AgAl4 [I4/mmm]
functional: HISS
remark: doubtful
density of states N(E) averaged over approximately EF ± 0.2 eV: 0.316 states/eV per atom

Cr1 V4 [R-3m]
functional: DFT (PBEsol)
density of states N(E) averaged over approximately EF ± 0.2 eV: 1.367 states/eV per atom

B1 Rh2 [Pnnm]
functional: SG4
density of states N(E) averaged over approximately EF ± 0.2 eV: 0.866 states/eV per atom

V1 W1 [Fd-3m], biaxially strained by +0.75% in the (111) plane
functional: WC
density of states N(E) averaged over approximately EF ± 0.2 eV: 0.913 states/eV per atom
average band velocity magnitude at EF: 5.048 10⁵ m/s

F6 Mo1 Pb1 [R-3m], constrained to the BaMoF6 lattice
functional: optB88-vdW
density of states N(E) averaged over approximately EF ± 0.2 eV: 1.015 states/eV per atom
spin polarisation in the vicinity of the Fermi level: 100 %
maximum local spin moment: 1.709 μB

Cu3Au-type Pt3Sn, (001) biaxial strain, ε∥ = +2%, ε⊥ = 0
functional: rev-vdW-DF2
density of states N(E) averaged over approximately EF ± 0.2 eV: 0.335 states/eV per atom
average band velocity magnitude at EF: 2.854 10⁵ m/s
strain-induced change in total energy: 16.92 meV atom⁻¹
mean biaxial stress (tension positive): 7.594 GPa

Fe2 Li1 Si1 [Fm-3m]
functional: HISS
density of states N(E) averaged over approximately EF ± 0.2 eV: 0.349 states/eV per atom
spin polarisation in the vicinity of the Fermi level: -55.89 %
maximum local spin moment: 3.302 μB

Co1 Ge1 Pt1 [F-43m], constrained to the RhPtGe lattice
functional: DFT (PBEsol)
density of states N(E) averaged over approximately EF ± 0.2 eV: 0.682 states/eV per atom
average band velocity magnitude at EF: 4.364 10⁵ m/s
maximum local spin moment: 0.000 μB

Ba1 Ge1 Mn1 [P4/nmm], (100) biaxial strain, ε∥ = -3%, ε⊥ = 0
functional: DFT (PBEsol)
density of states N(E) averaged over approximately EF ± 0.2 eV: 0.895 states/eV per atom
spin polarisation in the vicinity of the Fermi level: -36.62 %
maximum local spin moment: 2.320 μB
strain-induced change in total energy: 9.919 meV atom⁻¹
mean biaxial stress (tension positive): -1.950 GPa
experiment: unstrained Ba1 Ge1 Mn1 (P4/nmm): ordered moment 3.7 μB (powder, for Mn, neutron diffraction)

C1 N1 Ta1 V1 [P6_3mc]
functional: r2SCAN meta-GGA
density of states N(E) averaged over approximately EF ± 0.2 eV: 0.407 states/eV per atom

Heusler ScPd2Sn [Fm-3m]
functional: HSE03
density of states N(E) averaged over approximately EF ± 0.2 eV: 0.381 states/eV per atom
average band velocity magnitude at EF: 6.302 10⁵ m/s

TaHf4VC3 [P3m1]
functional: DFT-LDA
density of states N(E) averaged over approximately EF ± 0.2 eV: 0.943 states/eV per atom
maximum local spin moment: 0.001 μB

Cu1 Ni2 Ru1 [P-6m2], -0.75% uniaxial deformation along [1-100]
functional: HSE06 hybrid DFT
density of states N(E) averaged over approximately EF ± 0.2 eV: 0.622 states/eV per atom
average band velocity magnitude at EF: 5.059 10⁵ m/s

Eu1 Se1 Sn1 Te1 [R-3m]
functional: r2SCAN meta-GGA
density of states N(E) averaged over approximately EF ± 0.2 eV: 0.856 states/eV per atom
spin polarisation in the vicinity of the Fermi level: 98.27 %
Voigt–Reuss–Hill shear modulus: 25.17 GPa
E_VRH: 63.52 GPa
elastic constant C11: 74.15 GPa
elastic constant C12: 24.38 GPa

VIrRh [P63/mmc]
functional: DFT (PBEsol)
density of states N(E) averaged over approximately EF ± 0.2 eV: 0.844 states/eV per atom
Voigt–Reuss–Hill shear modulus: 132.6 GPa
E_VRH: 346.9 GPa
elastic constant C11: 514.0 GPa
elastic constant C12: 243.7 GPa
elastic constant C13: 162.3 GPa

B2 Ga1 S1 Ti4 [P-6m2]
functional: r2SCAN meta-GGA
density of states N(E) averaged over approximately EF ± 0.2 eV: 0.457 states/eV per atom